First-principles data

According to HSE06, potassium magnesium iron hydride (K$_2$MgFeH$_6$) in Fm$\bar{3}$m has a calculated least direct gap of 3.12 eV.
In experiments on Li2ZrO3 (C2/c), the smallest direct gap is 5.5 eV (powder, UV-vis diffuse reflectance). According to HSE06, monoclinic Li$_2$ZrO$_3$ has a calculated least direct gap of 5.52 eV.
As measured, LiBO2 (P21/c) has an optical gap of 7.56 eV (vacuum-UV transmission cutoff). At the HSE06 level, LiBO2 in Pnma shows a calculated least direct gap of 7.43 eV.
At the HSEsol level, Cs2CuSbBr6 in Amm2 shows a calculated least direct gap of 3.00 eV, a density of 4.55 g/cm³ and an energy above competing phases of 51 meV/atom.
At the HSE06 level, lithium vanadium nitride (Li$_2$VN$_2$) in Ibam shows a calculated least direct gap of 1.04 eV.
According to r²SCAN, sodium manganese oxide (NaMnO$_2$) in I4$_1$/amd has a calculated least direct gap of 1.71 eV.
At the HSE06 level, Sr2MgF6 in I4/mmm shows a calculated least direct gap of 8.94 eV and a density of 4.27 g/cm³.
According to HSE06, cesium magnesium cadmium selenide (Cs$_4$MgCdSe$_4$) in I222 has a calculated least direct gap of 3.34 eV.